Calculated properties

Calculations on GaBAsSb (R3m) with GGA-PBE yield a ρ of 5.462 g cm⁻³, a ⟨d_NN⟩ of 2.245 Å, an a of 3.888 Å, a unit-cell parameter c of 19.31 Å and a mean B-site bond distance (CN = 4) of 2.297 Å. Calculations on CaLaAlO4 (I4mm) with r²SCAN yield a ρ of 5.304 g cm⁻³, a ⟨d_NN⟩ of 2.056 Å, an a of 3.703 Å, a unit-cell parameter c of 12.33 Å and a mean Ca-site bond distance (CN = 9) of 2.561 Å. With GGA-PBEsol, we obtain for half-Heusler ZrCoBi (-0.5% uniaxial strain along [001]) a ρ of 10.34 g cm⁻³, a ⟨d_NN⟩ of 2.656 Å, a minimum first-shell coordination distance d_min of Co of 2.656 Å, a maximum distance from Co to its first-shell neighbors of 2.656 Å and an average lateral strain of 0.106 %. Calculations on B2 NiAl with GGA-PBEsol yield a ρ of 6.061 g cm⁻³, a ⟨d_NN⟩ of 2.480 Å, an a of 2.863 Å and a mean Al-site bond distance (CN = 8) of 2.480 Å. Experimentally, it has a density of 5.9 g/cm³ (B2) and a = 2.89 Å (β, CsCl type, 298 K). With rev-vdW-DF2, we obtain for BAs (P-6m2) a ρ of 3.886 g cm⁻³, a ⟨d_NN⟩ of 1.956 Å, an a of 3.388 Å, a unit-cell parameter c of 7.370 Å and a mean As-site bond distance (CN = 3) of 1.956 Å. In experiments on BAs (zincblende, F-43m), the density is 5.22 g/cm³ (300 K). With rev-vdW-DF2, we obtain for SnMgO2 (Imma) a ρ of 4.289 g cm⁻³, a ⟨d_NN⟩ of 2.058 Å, an a of 5.520 Å, a lattice constant b of 5.575 Å, a unit-cell parameter c of 8.807 Å and a mean Mg-site bond distance (CN = 4) of 2.002 Å. Calculations on Li2TaVS6 (R3) with GGA-PBEsol yield a ρ of 4.132 g cm⁻³, a ⟨d_NN⟩ of 2.301 Å, an a of 6.154 Å, a unit-cell parameter c of 16.11 Å and a mean radius of the first coordination shell around the sulfur site of 2.395 Å. Calculations on Hf2Si4C5 (R-3m) with rVV10 yield a ρ of 6.677 g cm⁻³, a ⟨d_NN⟩ of 2.002 Å, an a of 3.140 Å, a unit-cell parameter c of 46.27 Å and a mean Hf-site bond distance (CN = 3) of 2.231 Å. Calculations on GaAl5As6 (P3m1) with GGA-PBEsol yield a ρ of 3.954 g cm⁻³, a ⟨d_NN⟩ of 2.458 Å, an a of 4.017 Å, a unit-cell parameter c of 19.66 Å and a mean As-site bond distance (CN = 4) of 2.459 Å. With GGA-PBE, we obtain for CuMo (P4/mmm) a ρ of 9.518 g cm⁻³, a ⟨d_NN⟩ of 2.592 Å, an a of 2.592 Å, a unit-cell parameter c of 4.141 Å and a mean Cu-site bond distance (CN = 14) of 2.844 Å. Calculations on WRuN (I-4m2) with r²SCAN yield a ρ of 14.07 g cm⁻³, a ⟨d_NN⟩ of 2.069 Å, an a of 4.153 Å, a unit-cell parameter c of 8.184 Å and a mean W-site bond distance (CN = 3) of 2.070 Å. With rVV10, we obtain for Pb2Ti2Te5 (P-3m1) a ρ of 7.031 g cm⁻³, a ⟨d_NN⟩ of 2.945 Å, an a of 3.929 Å, a unit-cell parameter c of 20.28 Å and a mean Ti-site bond distance (CN = 6) of 2.826 Å. Calculations on 6H-ZnS (started as P63mc (form 1)) with r²SCAN yield a ρ of 4.137 g cm⁻³, a ⟨d_NN⟩ of 2.333 Å, an a of 3.809 Å, a unit-cell parameter c of 18.68 Å and a minimum nearest-neighbour distance for Zn of 2.332 Å. Measurements on it find a density of 4.099 g/cm³ (6H) and a = 3.82, c = 18.72 Å (6H). Calculations on CrBrCl (P4/nmm) with GGA-PBE yield a ρ of 4.035 g cm⁻³, a ⟨d_NN⟩ of 2.803 Å, an a of 4.602 Å, a unit-cell parameter c of 6.503 Å and a mean Cr-site bond distance (CN = 8) of 2.818 Å. With r²SCAN, we obtain for W2TiVS8 (Cmm2) a ρ of 5.376 g cm⁻³, a ⟨d_NN⟩ of 2.322 Å, an a of 8.173 Å, a lattice constant b of 8.211 Å, a unit-cell parameter c of 6.655 Å and a mean S-site bond distance (CN = 3) of 2.386 Å. Calculations on K3InF6 (Fm-3m) with r²SCAN yield a ρ of 3.090 g cm⁻³, a ⟨d_NN⟩ of 2.337 Å, an a of 9.061 Å and a mean radius of the first coordination shell around the potassium site of 3.060 Å. With GGA-PBEsol, we obtain for Mg2Tl3As3 (P4mm) a ρ of 8.035 g cm⁻³, a ⟨d_NN⟩ of 2.898 Å, an a of 5.074 Å, a unit-cell parameter c of 7.116 Å and a mean Tl-site bond distance (CN = 12) of 3.332 Å. Calculations on GdNbO4 (Cmmm) with GGA-PBE yield a ρ of 6.268 g cm⁻³, a ⟨d_NN⟩ of 2.042 Å, an a of 7.035 Å, a lattice constant b of 7.252 Å, a unit-cell parameter c of 3.263 Å and a mean Gd-site bond distance (CN = 6) of 2.293 Å. With GGA-PBE, we obtain for NiAl3 (Cmmm) a ρ of 4.069 g cm⁻³, a ⟨d_NN⟩ of 2.626 Å, an a of 5.252 Å, a lattice constant b of 7.570 Å, a unit-cell parameter c of 2.867 Å and a mean Ni-site bond distance (CN = 12) of 2.724 Å. In experiments on NiAl3 (ε, Pnma), the density is 3.95 g/cm³. Calculations on Hg4CI4 (I4/mmm) with GGA-PBEsol yield a ρ of 9.561 g cm⁻³, a ⟨d_NN⟩ of 2.774 Å, an a of 5.245 Å, a unit-cell parameter c of 16.69 Å and a mean radius of the first coordination shell around the mercury site of 2.517 Å. Calculations on NbSbI (P-6m2) with rev-vdW-DF2 yield a ρ of 7.423 g cm⁻³, a ⟨d_NN⟩ of 2.856 Å, an a of 3.468 Å, a unit-cell parameter c of 14.67 Å and a mean Sb-site bond distance (CN = 4) of 3.027 Å. With GGA-PBEsol, we obtain for ZrS2 (Fm-3m) a ρ of 4.353 g cm⁻³, a ⟨d_NN⟩ of 2.680 Å, an a of 6.189 Å and a mean S-site bond distance (CN = 4) of 2.680 Å. When ZrS2 (hexagonal, P-3m1) is measured, the density is 3.82 g/cm³ (298 K). With rev-vdW-DF2, we obtain for GePbCSn (P3m1) a ρ of 7.387 g cm⁻³, a ⟨d_NN⟩ of 2.458 Å, an a of 3.633 Å, a unit-cell parameter c of 16.15 Å and a mean radius of the first coordination shell around the lead site of 2.782 Å. Calculations on Mg8S7Se (P3m1) with GGA-PBEsol yield a ρ of 2.249 g cm⁻³, a ⟨d_NN⟩ of 2.453 Å, an a of 4.026 Å, a unit-cell parameter c of 26.19 Å and a mean Mg-site bond distance (CN = 4) of 2.462 Å. Calculations on CuSbTe2 (R3m) with GGA-PBE yield a ρ of 5.600 g cm⁻³, a ⟨d_NN⟩ of 2.713 Å and a mean radius of the first coordination shell around the tellurium site of 2.605 Å. Calculations on antifluorite Ag2Te (Fm-3m) with GGA-PBE yield a ρ of 7.484 g cm⁻³, a ⟨d_NN⟩ of 2.914 Å, an a of 6.729 Å and a mean Te-site bond distance (CN = 8) of 2.914 Å. As measured, it has a density of 8 g/cm³ (β, cubic, X-ray) and a = 6.58 Å (β, cubic). With GGA-PBE, we obtain for LaIn2Sn (P4/mmm) a ρ of 7.310 g cm⁻³, a ⟨d_NN⟩ of 3.330 Å, an a of 4.709 Å, a unit-cell parameter c of 4.991 Å and a mean In-site bond distance (CN = 12) of 3.397 Å. Calculations on zinc-blende GaN (F-43m) (at 10 GPa) with GGA-PBEsol yield a ρ of 6.417 g cm⁻³, a ⟨d_NN⟩ of 1.916 Å and a minimum nearest-neighbour distance for Ga of 1.916 Å. Experimentally, GaN (zincblende, F-43m) at ambient pressure has a density of 6.095 g/cm³. Calculations on PdSn4 (Ccce) with GGA-PBE yield a ρ of 7.748 g cm⁻³, a ⟨d_NN⟩ of 2.826 Å, an a of 6.540 Å, a lattice constant b of 11.67 Å, a unit-cell parameter c of 6.530 Å and a mean Pd-site bond distance (CN = 8) of 2.833 Å. When it is measured, a = 6.442, b = 11.445, c = 6.389 Å (diffraction, on the paper's own axes). Calculations on K2PbSnBr6 (P4/mmm) with GGA-PBE yield a ρ of 3.529 g cm⁻³, a ⟨d_NN⟩ of 3.182 Å, an a of 5.925 Å, a unit-cell parameter c of 11.84 Å and a mean Br-site bond distance (CN = 2) of 2.962 Å. With r²SCAN, we obtain for KInF4 (I-4m2) a ρ of 3.843 g cm⁻³, a ⟨d_NN⟩ of 2.109 Å, an a of 7.806 Å, a unit-cell parameter c of 3.260 Å and a mean In-site bond distance (CN = 4) of 2.012 Å. Calculations on VW7N8 (P3m1) with GGA-PBEsol yield a ρ of 15.32 g cm⁻³, a ⟨d_NN⟩ of 2.133 Å, an a of 5.652 Å, a unit-cell parameter c of 5.682 Å and a mean W-site bond distance (CN = 6) of 2.169 Å.